Simulation summary

When ordered SnSe0.5Te0.5 in R-3m is calculated with LDA (remark: without LO-TO splitting), the highest-frequency Γ mode without LO–TO splitting is 132 cm-1.
We ran optB86b-vdW on Zr2AgCu3 in P3m1 and found that its calculated electronic band gap is 0.00 eV.
When Hf2WC3 in I4/mmm is calculated with AM05, the electronic DOS in a window of about ±0.2 eV centered on the Fermi energy is 0.360 states/eV per atom.
We ran PBEsol on Ge2Sb2Te5 in P-1 (remark: doubtful: the cells may differ in a second way, such as a distortion that only some of them made, so their differences needn't come from the stated change) and found that its average nearest-neighbor distance is 2.881 Å.
When YScN2 in C2/m is calculated with PET-OMat-S (machine-learned potential), the shear modulus (VRH average) is 126.3 GPa, the aggregate Young's modulus Y (VRH) is 303.0 GPa, the Poisson's ratio (Voigt–Reuss–Hill average) is 0.199, the longitudinal sound velocity vl (polycrystalline) is 8.121 km/s, the S-wave velocity of the polycrystalline material is 4.977 km/s and the Debye temperature (elastic) is 692.5 K.
When Hf2Nb2CN3 in Pm (biaxially strained by -0.75% in the (001) plane) is calculated with r2SCAN, the mean atomic volume is 11.3 A^3/atom.
When TaTiSi in P3_212 is calculated with PBE, the electronic DOS in a window of about ±0.2 eV centered on the Fermi energy is 0.871 states/eV per atom.
We ran r2SCAN on ordered Cd0.5Zn0.5S0.5Se0.5 in P3m1 and found that its shear modulus (VRH average) is 22.06 GPa, its aggregate Young's modulus Y (VRH) is 59.25 GPa, its elastic stiffness c11 is 92.88 GPa, its elastic stiffness c12 is 49.37 GPa and its elastic stiffness c13 is 41.95 GPa.
When La2CoAlO6 in P4/mmm is calculated with r2SCAN (remark: doubtful: it includes the strain energy of another functional's geometry), the enthalpy of formation is -3.13 eV/atom.
When monoclinic NiP2 in C2/c is calculated with PBEsol (remark: doubtful: the gap is so narrow that the bands may be inverted), the orientationally averaged effective hole mass (harmonic average) is 0.103 m0.
When AlCu in R-3m (uniaxially strained by +2.4% along [0001]) is calculated with EAM (force field), the mean atomic volume is 13.2 A^3/atom. In experiments on unstrained AlCu (C2/m), the volume is 14.03 Å³/atom (diffraction).
We ran PBEsol on ordered CdSe0.4Te0.6 in I-4m2 (at a pressure of 4 GPa) and found that its conduction-band effective mass is 0.07 m0.